r2SCAN meta-GGA predicts that B2 MnNi has a compression modulus of 151 GPa. PBEsol+DMFT predicts that ordered TiI₂.₅Br₀.₅ (Amm2) has a largest long-lived d-shell local moment in the paramagnetic state of 0.681 Bohr magnetons, a largest instantaneous d-electron local moment of 1.546 Bohr magnetons and a quasiparticle mass enhancement of 1.763. GGA-PBEsol gives tetragonal CoNb$_{2}$ (I4/mcm, #140) a DOS within ~0.4 eV of E$_{F}$ of 1.001 states/eV per atom. GGA-PBEsol predicts that SrCaRh2O2 (P-4m2) (1 + 1 superlattice) has a DOS within ~0.4 eV of E$_{F}$ of 0.701 states/eV per atom. GGA-PBEsol gives monoclinic C$_{3}$Nb$_{2}$W$_{2}$ (C2/m, #12) a formation energy per atom of -0.38 eV atom⁻¹. HSE12s gives a freestanding sheet of SeTe$_{2}$ (parallel-stacked bilayer, Te on top of Te) (remark: doubtful: a label or description may not fit the structure that was computed) a calculated direct band gap of 0.995 eV. PET-OMAD-S (machine-learned potential) predicts that orthorhombic ordered YSi$_{1.5}$Ge$_{1.5}$ (Amm2, #38) (superlattice, 1/1 stacking) has an arithmetic mean of the Voigt and Reuss shear moduli of 57.09 GPa, a modulus of elasticity (Hill average) of 140.1 GPa, a highest zone-center phonon frequency of the computed cell of 400.6 1/cm, an isotropic Poisson ratio (VRH) of 0.227, a longitudinal wave velocity of the polycrystalline aggregate of 5.584 km s⁻¹ and an isotropic aggregate V$_{S}$ of 3.317 km s⁻¹. GGA-PBEsol predicts that SrAuSi (P-6m2) has a DOS within ~0.4 eV of E$_{F}$ of 0.546 states/eV per atom. HSE06 hybrid DFT predicts that germanium-III has a V/N of 20.7 Å3/atom. Experiment gives it a volume of 20.45 Å³/atom (diffraction). GGA-PBEsol gives MgHfZrIn (Pmma) (1 + 1 superlattice) a formation energy per atom of -0.15 eV atom⁻¹. GGA-PBEsol gives orthorhombic CoPt$_{2}$W (Ama2, #40) a formation energy per atom of -0.17 eV atom⁻¹. GGA-PBEsol predicts that Hf2Ti2In (Pmmm) (1 + 1 superlattice) has a V/N of 19.5 Å3/atom. r2SCAN meta-GGA gives rutile germanium dioxide (P4$_{2}$/mnm, #136) an isotropic aggregate V$_{S}$ of 4.951 km s⁻¹ and a θ$_{D}$^el of 777.0 K. Measurements on it find a transverse speed of sound of 4.9 km/s (rutile, 298 K) and a Debye temperature of 870 K (tetragonal). r2SCAN meta-GGA predicts that cubic perovskite YAlO3 (Pm-3m) has a V/N of 10.0 Å3/atom. Experimentally, YAlO3 (P63/mmc) has a volume of 12.34 Å³/atom (diffraction). PET-MAD-S 1.6 (machine-learned potential) predicts that Hf2Zr2CN2 (P2) (2 + 2 superlattice) has a formation energy per atom of -1.51 eV atom⁻¹. HSE06+D3 gives monoclinic germanium diselenide (P2$_{1}$/c, #14) a density of 4.378 g/cm^3, an average nearest-neighbour interatomic distance of 2.358 angstrom, an a-axis length of 6.672 angstrom, a b lattice parameter of 8.453 angstrom, a c of 6.366 angstrom and a ∠(a, c) of the conventional cell of 103.0 °. In the lab, GeSe2 (amorphous) shows a density of 4.22 g/cm³.